Compound & Symmetry & System & Functional & Remark & Result & measured \\
\hline
In$_{2}$GaAlN$_{4}$ (indium gallium aluminum nitride) & I$\bar{4}$ & - & SCAN & - & hole mass (harmonic mean over directions) 0.409 m_e & - \\
HfNbCSi & Pmn2$_{1}$ & - & HSE06 hybrid DFT & - & density of states within about 0.2 eV of the Fermi level 0.389 states/eV per atom & - \\
Ca$_{2}$Os$_{2}$Ge$_{2}$C & C2/m & [010]–[001] shear strain: +1.2% & PET-OMAD-S (machine-learned potential) & without LO-TO splitting & highest zone-center phonon frequency 931 cm-1 & - \\
TaAlSeCl$_{4}$ & C2 & same cell size and shape as TaGaSeCl$_{4}$ & DFT-LDA & - & computed band gap 0.35 eV & - \\
ZnSe (zinc selenide) & P3m1 & - & HSE06 hybrid DFT & - & volume 23.2 Å³/atom & ZnSe (F-43m): volume = 22.76 Å³/atom (diffraction) \\
CoP$_{2}$O$_{6}$ & P$\bar{3}$1m & same cell size and shape as CoAs$_{2}$O$_{6}$ & r2SCAN+rVV10 & - & largest spin moment on one atom 2.732 μB & - \\
SrCaSn$_{2}$O$_{6}$ (strontium calcium tin oxide) & Imm2 & - & HISS & - & computed band gap 4.76 eV & - \\
In$_{5}$AlAs$_{2}$Sb$_{4}$ & P3m1 & -1% isotropic strain within the (0001) plane & r2SCAN+SOC & - & energy relative to the unstrained cell 2.043 meV/atom; mean in-plane stress, positive in tension -1.036 GPa & - \\